A neutral missing Sr atom (V_Sr) (7-fold site) in Sr2Ga3 (Cmcm, no. 63) (Sr-rich environment, 50 atoms per supercell) was studied in SevenNet-0 (machine-learned potential), where its formation energy equals 1.72 eV.
Within GGA-PBEsol, a neutral missing O atom (V_O) (site 7 of 9) in TiNbO4 (Cm, no. 8) (supercell size: 36 atoms, reference: pure elements) is found to have a formation energy of 5.84 eV.
A slab cut parallel to the (100) plane of Lu2Ni2In (thickness of about 7 Å, with substitution of the outermost Lu by Y) was studied in BEEF-vdW, where its electron work function equals 3.33 eV.
Within r²SCAN, a vanadium substitutional on W (site 3 of 4) in Cr3W4CN6 (P3m1, no. 156) (25% V doping) is found to have a density of electronic states g(E) within roughly 0.4 eV on either side of the Fermi level of 0.608 states/eV per atom.
A neutral B interstitial in BaNi4Au8 (I4/mmm) (26-atom cell, from the pure elements) was studied in MACE-MPA-0 (machine-learned potential), where its formation energy equals 0.75 eV.
Experiment gives undoped AgInS2 (chalcopyrite, I-42d) a band gap of 1.9 eV (direct, at unspecified low temperature, electroreflectance). Zn substituting for In in chalcopyrite AgInS2 (I-42d) (1 in 8) was studied in r²SCAN, where its calculated largest gap near EF equals 0.911 eV and its calculated electronic gap between occupied and empty levels equals 0.000 eV.
Within GGA-PBEsol, LaPd4Sn2 (P42/mnm, no. 136) is found to have a formation energy from the elements of -0.69 eV atom⁻¹.
An atomically thin sheet of Ag2RhCl6 (R-3, no. 148) (1 layer thick) was studied in HSE06+D3(BJ), where its density of electronic states g(E) within roughly 0.2 eV on either side of the Fermi level equals 1.125 states/eV per atom.
Within HSE03, the (110) surface of La3NTeSe (P21/m) (3.8 Å film) (remark: doubtful: it includes the strain energy of another functional's geometry) is found to have a surface energy γ of 0.65 J/m².
W substituting for Sc in NiAs-type ScTe (P63/mmc) (5.56% W) was studied in HSE12s, where its density of electronic states g(E) within roughly 0.4 eV on either side of the Fermi level equals 0.564 states/eV per atom.
Within HSE06+D3(BJ), HfTi3Se8 (P-3m1) (remark: doubtful) is found to have a calculated bandgap energy of 0.22 eV.
Sn substituting for Ga (site 2 of 2) in MgScIr4Ga2 (P4/mmm) (25% Sn) was studied in GGA-PBEsol, where its density of electronic states g(E) within roughly 0.4 eV on either side of the Fermi level equals 0.165 states/eV per atom.
Ca2CdAs2 (Cmc21, no. 36) was studied in r2SCAN+SOC (remark: doubtful: it includes the strain energy of another functional's geometry), where its formation energy from the elements equals -1.12 eV atom⁻¹.
A Cu substitutional on Zn (Cu_Zn) (site 3 of 3) in CdZn6O7 (Imm2, no. 44) (1 in every 12 substituted) was studied in optPBE-vdW (remark: doubtful: it includes the strain energy of another functional's geometry), where its energy of substitution equals 2.44 eV.
An atomically thin sheet of Ag2RhBr6 (P-31m, no. 162) (number of layers: 2) was studied in DFT-LDA, where its density of electronic states g(E) within roughly 0.2 eV on either side of the Fermi level equals 1.013 states/eV per atom.
A neutral missing Sn atom (V_Sn) (next to 3 S and 3 Se) in TiSn3S6Se2 (P-3m1, no. 164) (supercell of 36 atoms) was studied in HSE06+D3(BJ), where its calculated largest gap near EF equals 1.269 eV and its calculated electronic gap between occupied and empty levels equals 1.269 eV.
Within GGA-PBEsol, MgY4In3(100) (I4/mmm, no. 139) (film 13.1 angstroms in thickness) is found to have an electron work function of 3.76 eV.
KHg4Bi2As (P4/mmm, no. 123) was studied in GGA-PBEsol (remark: doubtful: the cell and its end members may not have kept one structure), where its E_mix (ref. KHg4Bi3 and KHg4As3, both P4/mmm) equals 35.55 meV atom⁻¹.
CuPbF6(11-20) (R-3, no. 148) (film 10.8 angstroms in thickness) was studied in HSE, where its electron affinity χ equals 7.33 eV.
CsRbBi2S4(100) (C2, no. 5) (film 7.8 angstroms in thickness) was studied in DFT-LDA, where its electron affinity χ equals 2.55 eV.
Within HSE, HfTi2MoN4 (P-3m1, no. 164) (remark: doubtful: it includes the strain energy of another functional's geometry) is found to have a formation energy from the elements of -1.18 eV atom⁻¹.
Within SCAN+rVV10, LaCoAl6 (P4/mmm, no. 123) is found to have a density of electronic states g(E) within roughly 0.4 eV on either side of the Fermi level of 0.364 states/eV per atom.
Within DD-r2SCANH, Ti substituting for Ca in CaGa4O7 (C2/c) (1 in 4) is found to have a calculated largest gap near EF of 4.403 eV, a calculated electronic gap between occupied and empty levels of 1.635 eV, a net spin magnetisation per cell of 2 μ_B and a largest local spin magnetic moment μ_spin of 1.531 μ_B.
Within HSE, a neutral missing Sn atom (V_Sn) (site 1 of 3) in Sn5TeSe5 (P-1, no. 2) (supercell of 33 atoms) is found to have a density of electronic states g(E) within roughly 0.4 eV on either side of the Fermi level of 0.361 states/eV per atom.
Within HSE, In4AlBP4As2 (P1, no. 1) is found to have a formation energy from the elements of -0.27 eV atom⁻¹.
Within N12, a neutral missing Ni atom (Va_Ni) (site 5 of 5) in VNi14Ga (P4/mmm, no. 123) (supercell of 32 atoms) is found to have a density of electronic states g(E) within roughly 0.4 eV on either side of the Fermi level of 1.489 states/eV per atom, a spin polarisation in the vicinity of the Fermi level of -26.42 %, a net spin magnetisation per cell of 7.15 μ_B and a largest local spin magnetic moment μ_spin of 0.543 μ_B.
The (010) surface of Ta5Co (Cmmm) (19.9 Å film) was studied in BEEF-vdW, where its electron work function equals 4.81 eV.
Within mBEEF, RuWO5(100) (Pmma, no. 51) (film 7.7 angstroms in thickness) (remark: doubtful: it includes the strain energy of another functional's geometry) is found to have a surface energy γ of 0.80 J/m².
Within GGA-PBEsol, LuPo(110) (Fm-3m, no. 225) (film 13.0 angstroms in thickness) is found to have a density of electronic states g(E) within roughly 0.2 eV on either side of the Fermi level of 0.850 states/eV per atom.
In5N2As2Sb (Cm, no. 8) was studied in r2SCAN+rVV10, where its formation energy from the elements equals -0.06 eV atom⁻¹.
Within SCAN+rVV10, the (110) surface of MgY2Sc (P4mm) (12.4 Å film) (remark: doubtful: it includes the strain energy of another functional's geometry) is found to have a surface energy γ of 1.13 J/m².
Experimentally, Cs3NaMo2O8 (P-3m1) has a = 6.344, c = 8.219 Å (powder, 295 K, X-ray diffraction). Within r²SCAN, glaserite-type Cs3NaMo2O8 is found to have a lattice parameter along the a axis of 6.338 angstrom and a unit-cell parameter c of 8.239 angstrom.